Zr2IrP in P2_1/m
functional: PET-OMat-S (machine-learned potential)
V/N: 18 A^3/atom

Ti6Nb3FeCo2 in Cmmm
functional: PBEsol
V/N: 15 A^3/atom

cobalt monoboride (CoB) in Cmcm
functional: PET-OMat-S (machine-learned potential)
V/N: 8 A^3/atom
experiment: CoB (Pnma): volume = 7.86 Å³/atom (diffraction)

In3AlSe3S in P1
functional: r2SCAN+D3(BJ)
V/N: 28 A^3/atom

HfMoS2Te2 in Cm
functional: rev-vdW-DF2
V/N: 23 A^3/atom

Mg4Au3Ge in C2/m
functional: PET-OMat-S (machine-learned potential)
V/N: 18 A^3/atom

Ag3In in Pmmn
functional: PET-OMat-S (machine-learned potential)
V/N: 19 A^3/atom
experiment: Ag3In (Pm-3m): volume = 17.79 Å³/atom (diffraction)

LiCrGe2O6 in C2/c
functional: r2SCAN
V/N: 11 A^3/atom
experiment: LiCrGe2O6 (P21/c): volume = 10.79 Å³/atom (295 K, diffraction)

Cd2HgZn2S5 in Cm
functional: PET-OMat-S (machine-learned potential)
V/N: 24 A^3/atom

Mg2Al2S2Se3 in P-3m1
functional: rVV10
V/N: 23 A^3/atom

HfTaSi in P4/nmm
functional: SCAN+rVV10
V/N: 17 A^3/atom

ordered MgS0.5Te0.5 in I-42d
functional: MS1
V/N: 28 A^3/atom

SrLaSi3 in Cmcm
functional: PET-MAD-S 1.6 (machine-learned potential)
V/N: 24 A^3/atom

ReMoVSe5Te in Cm
functional: rev-vdW-DF2
V/N: 21 A^3/atom

Rb3TeF in Pm-3m
functional: HSE06
V/N: 34 A^3/atom

Sc5GaTe4 in I4/m
functional: r2SCAN
V/N: 25 A^3/atom

Ga3PAs2 in C2
functional: PBEsol
V/N: 22 A^3/atom

wüstite (iron monoxide)
functional: SevenNet-l3i5 (machine-learned potential)
V/N: 10 A^3/atom
experiment: volume = 10.12 Å³/atom (298 K, diffraction)

SnPo in F-43m
functional: r2SCAN
V/N: 48 A^3/atom

HfZr3S6 in C2/m
functional: SevenNet-l3i5 (machine-learned potential)
V/N: 20 A^3/atom

Mo8Rh4AlNi3 in I4/mmm
functional: r2SCAN
V/N: 14 A^3/atom

rutile vanadium(IV) oxide
functional: MACE-MPA-0 (machine-learned potential)
V/N: 10 A^3/atom
experiment: volume = 9.77 Å³/atom (diffraction)

Sr3Ga2P4 in C2/c
functional: r2SCAN
V/N: 25 A^3/atom

Pb4SnSe4Te in Cm
functional: PBEsol
remark: doubtful: it relaxed to a cell whose proportions differ from the given one's by over 8%
V/N: 29 A^3/atom

TiNb10 in C2/m
functional: PBEsol
V/N: 17 A^3/atom

ordered Mo0.25W0.75 in Fm-3m
functional: EAM (force field)
V/N: 16 A^3/atom

ScSe2 in C2/m
functional: r2SCAN+rVV10
V/N: 24 A^3/atom

Ba2MgS2I2 in I4/mmm
functional: HSE06
V/N: 32 A^3/atom

K2PdTe2 in Immm
functional: PET-OMat-S (machine-learned potential)
V/N: 33 A^3/atom

BaRh2Cd in Pmmn
functional: r2SCAN
V/N: 25 A^3/atom

RuCo3Ni3Zn in Fmm2
functional: PBEsol
V/N: 11 A^3/atom

MgSnSi2O6 in C2/c
functional: PBEsol
V/N: 13 A^3/atom